Calculated properties

Ru$_{2}$Ag$_{3}$AuO$_{10}$ in Pmm2, No. 25
functional: HSE06+D3(BJ)
remark: doubtful: a missing or small moment may come from starting with too little spin, or none
maximum spin magnetic moment on a single atom: 0.000 μB

In3GaAl2P6 in Pm, neutral P vacancy (site 5 of 6), 24-atom cell
functional: LAK
maximum spin magnetic moment on a single atom: 0.144 μB

TaV$_{2}$N in C2/m, No. 12, (001) surface plane, 5.6 Å film
functional: DFT (PBEsol)
remark: doubtful
maximum spin magnetic moment on a single atom: 0.815 μB

Tl$_{2}$MnSnCl$_{6}$ in R$\bar{3}$, No. 148, (11$\bar{2}$0) surface plane, 11.1 Å film
functional: HSE12
remark: not the ground state; doubtful: the result may have an error that comes from the set-up or the analysis
maximum spin magnetic moment on a single atom: 4.582 μB

wolframite-type magnesium tungstate in P2/c, No. 13, Y at the Mg position (Y$_{Mg}$), 1 in 4
functional: HISS
remark: doubtful: differences from other cells or methods may come from unequal k-meshes, smearings or other settings
maximum spin magnetic moment on a single atom: 0.469 μB

Li2ScMnSe4 in P2/m
functional: HISS
maximum spin magnetic moment on a single atom: 4.294 μB

LiMnF$_{4}$ in P2$_{1}$/c, No. 14, (001) surface plane, 13.1 Å film
functional: r2SCAN+rVV10
maximum spin magnetic moment on a single atom: 3.416 μB

Mg2VI6 in C2/m, sheet, 1 layer
functional: DFT-LDA
maximum spin magnetic moment on a single atom: 2.544 μB

Sr2NiF6 in P-3m1
functional: mBJ
maximum spin magnetic moment on a single atom: 1.849 μB

Fe$_{6}$Ga$_{2}$Al in C2/m, No. 12, (100) surface plane, 3.9 Å film
functional: r2SCAN+rVV10
maximum spin magnetic moment on a single atom: 3.208 μB

Ca2FeReO6 in P21/c, (010) surface, 11.1 Å film
functional: DFT (PBEsol)
remark: doubtful: differences from other cells or methods may come from unequal k-meshes, smearings or other settings
maximum spin magnetic moment on a single atom: 3.257 μB

L12 Fe3Pt in Pm-3m
functional: HSE12
maximum spin magnetic moment on a single atom: 3.307 μB
lab value: ordered moment 2.7 μB (Cu3Au type, for Fe, 4.2 K, atomically ordered)

NaTl$_{2}$MnCl$_{6}$ in I4/m, No. 87
functional: r2SCAN meta-GGA
maximum spin magnetic moment on a single atom: 3.733 μB

Sr$_{3}$NiIrO$_{6}$ in R$\bar{3}$c, No. 167
functional: BEEF-vdW
remark: doubtful: the moment doesn't fit the electron count, so bands are partly filled on this k-mesh
maximum spin magnetic moment on a single atom: 1.388 μB
lab value: ordered moment 1.5 μB (rhombohedral chain structure (K4CdCl6-type), for Ni, 2 K, neutron powder diffraction)

Cd$_{2}$CuP$_{2}$O$_{8}$ in P$\bar{1}$, No. 2
functional: r2SCAN meta-GGA
maximum spin magnetic moment on a single atom: 0.703 μB

OsHCl$_{6}$ in C2/m, No. 12
functional: DFT-LDA
maximum spin magnetic moment on a single atom: 1.500 μB

InMnI3 in C2/m
functional: HSE06 hybrid DFT
remark: not the ground state
maximum spin magnetic moment on a single atom: 4.479 μB

β-cristobalite SiO2 in I-42d, Nb substituting for Si, 1 in 16
functional: DFT (PBEsol)
remark: doubtful: two programs disagree under PBEsol
maximum spin magnetic moment on a single atom: 0.509 μB

MnSe$_{2}$O$_{5}$ in C2/c, No. 15, (001) surface plane, 12.7 Å film
functional: DFT-LDA
maximum spin magnetic moment on a single atom: 4.781 μB

Rb$_{3}$NiO$_{2}$ in P4$_{1}$2$_{1}$2, No. 92
functional: r2SCAN meta-GGA
maximum spin magnetic moment on a single atom: 0.846 μB

Ga$_{16}$BiSe$_{15}$ in P3m1, No. 156
functional: r2SCAN0
remark: doubtful: the run may have ended in a false, metastable or unconverged electronic or spin state
maximum spin magnetic moment on a single atom: 0.000 μB

SrGe$_{2}$I$_{6}$, neutral Ge antisite on the I site (Ge$_{I}$) (next to 1 Ge and 2 Sr) in a sheet, 27-atom cell
functional: DFT (PBEsol)
remark: doubtful
maximum spin magnetic moment on a single atom: 0.443 μB

beta-RbCrCl$_{3}$, (100) surface plane, 18.0 Å film
functional: r2SCAN+rVV10
remark: not the ground state
maximum spin magnetic moment on a single atom: 3.584 μB

MnBiNbO5 in P1
functional: r2SCAN meta-GGA
maximum spin magnetic moment on a single atom: 4.301 μB

CuCNS in P63mc, Sn substituting for S, 1 in 8
functional: DFT-LDA
maximum spin magnetic moment on a single atom: 0.005 μB

zinc metasilicate in Ibam, No. 72, Mo at the Si position (Mo$_{Si}$), 1 in 8
functional: r2SCAN meta-GGA
remark: doubtful
maximum spin magnetic moment on a single atom: 1.037 μB

Sr$_{2}$Mn$_{2}$OSe$_{2}$F$_{2}$ in I4/mmm, No. 139
functional: DFT (PBEsol)
maximum spin magnetic moment on a single atom: 3.805 μB

BaVS2O8 in R-3
functional: TASK
maximum spin magnetic moment on a single atom: 2.785 μB

Ba$_{3}$VO$_{5}$ in I4/mcm, No. 140
functional: r2SCAN+D3(BJ)-ATM
maximum spin magnetic moment on a single atom: 0.757 μB

barium lanthanum ruthenium oxide (Ba2LaRuO6) in R-3, No. 148
functional: vdW-DF-cx
remark: not the ground state
maximum spin magnetic moment on a single atom: 1.947 μB
lab value: Ba2LaRuO6 (P-1): ordered moment 1.96 μB (powder, for Ru, neutron diffraction)

double perovskite Sr$_{2}$GdRuO$_{6}$
functional: PBEsol+SOC
remark: not the ground state; doubtful
maximum spin magnetic moment on a single atom: 6.737 μB
largest single-atom μ$_{orb}$ (magnitude): 0.035 μB

CsVSSe$_{2}$ in P$\bar{1}$, No. 2, (010) surface plane, 6.6 Å film
functional: DFT-LDA
maximum spin magnetic moment on a single atom: 0.000 μB